Calculated properties

Compound & Symmetry & Case & measured & Method & Remark & Result \\
\hline
scandium tantalate (ScTaO$_4$) & Cmmm, No. 65 & in the unit cell of AlTaO$_4$ & - & PBE & - & computed energy band gap 2.7 eV \\
ferroelectric sodium nitrite & - & - & highest zone-centre phonon 1327 cm⁻¹ (powder, Raman) & PBEsol+D3 & without LO-TO splitting & top zone-centre optical mode 1321 1/cm \\
TiHfPb$_2$S$_6$ & Pmm2, No. 25 & - & - & PBE & doubtful & harmonic mean of the directional hole effective masses 0.621 m₀ \\
potassium hexabromoselenate (K$_2$SeBr$_6$) & Fm$\bar{3}$m, No. 225 & under biaxial strain of +2.25% in the (001) plane, other dimensions fixed & - & PBEsol & doubtful & harmonic mean of the directional hole effective masses 1.018 m₀ \\
PdCoNi$_2$ & P4/mmm, No. 123 & - & - & PBE & - & mean density of states in a window of roughly ±0.2 eV centred on E$_F$ 1.176 states/eV per atom; ⟨v$_F$⟩ 2.916 10⁵ m/s; spin polarization near the Fermi level -68.18 %; largest atomic spin magnetic moment 1.863 μB \\
PbFCl-type BaFI & - & - & - & PBE+D3(BJ) & doubtful & harmonic mean of the directional hole effective masses 0.919 m₀ \\
Sn$_2$GePb$_5$ & Pmm2, No. 25 & (001) plane strained biaxially by +2% & - & PBE & - & mean density of states in a window of roughly ±0.2 eV centred on E$_F$ 0.235 states/eV per atom; strain-induced change in total energy 3.467 meV per atom; mean in-plane stress σ$_∥$ (positive = tensile) 0.672 GPa \\
ordered Ga$_{0.25}$In$_{0.75}$N & P$\bar{4}$3m, No. 215 & - & - & PBE & - & formation enthalpy 0.0 eV/atom \\
ZnBeSeTe & P3m1, No. 156 & (0001) plane strained biaxially by +1.5% & - & PBEsol & - & computed lowest direct band-gap energy E$_{dir}$ 1.248 eV \\
GeSSe & P$\bar{3}$m1, No. 164 & - & - & PBE+D3(BJ) & - & V/N 21 Å³ per atom \\
MnP-type nickel monosilicide & Pnma, No. 62 & - & - & r²SCAN & - & DOS at the Fermi level 0.261 states/eV per atom \\
ZrTi3Si3Ge & Pm & -3% biaxial strain in the (001) plane & - & PBEsol & - & longest Zr bond length in the first coordination shell 2.917 Å; lattice strain Δd/d$_0$ of the (001) planes 3.045 % \\